Computed values

Compound  Symmetry  Theory  Calculated E_g [eV]  expt.
(C2H10N2)(Br2)Br2  C2/m  r2SCAN+rVV10  2.51  -
SrZnSi₂O₆  P1  DFT (PBE)  3.76  -
CsNbB₂O₆  Pmn2₁  DFT (PBE)  3.50  -
TlAu₂I₃  P4̄2₁m  HSE06 hybrid DFT  1.71  -
Rb4I3Br  R-3m  HSE06 hybrid DFT  4.71  -
MgTiTeO6  P42nm  HSE06 hybrid DFT  3.60  -
RbBiS₂  R3̄m  r2SCAN meta-GGA  1.69  band gap = 1.36 eV (300 K, thermal gap)
RhSeCl  P6₃mc  HSE06 hybrid DFT  2.37  band gap = 1.4 eV (powder, 295 K, transmission EELS onset)